Calculated properties

[PET-OMat-S (machine-learned potential)] TiS in P-6m2: volume = 14.9 Å³ per atom [measured: TiS (R-3m): volume = 14.86 Å³/atom (diffraction)]
[GGA-PBEsol] CoIrAl2 in P4/mmm, #123, 2/2 SL: volume = 12.4 Å³ per atom
[r²SCAN] Al3Ga3N3P2As in P1, #1, 2/2 SL: volume = 15.3 Å³ per atom
[MS-B86bl] Ni2BC in Amm2, #38, 3/3 SL: volume = 8.1 Å³ per atom
[HSE] Hf2Ti2In2AlGa in Pmm2, #25, 2/2 SL: volume = 18.7 Å³ per atom
[r²SCAN-L] PdAu in R-3m, #166, 4/4 SL: volume = 16.8 Å³ per atom
[PET-OMat-S (machine-learned potential)] CrWB8 in Pmn21, #31, 2/2 SL: volume = 8.0 Å³ per atom
[PET-MAD-S 1.6 (machine-learned potential)] Cr3Si-type Ta3Pt: volume = 17.1 Å³ per atom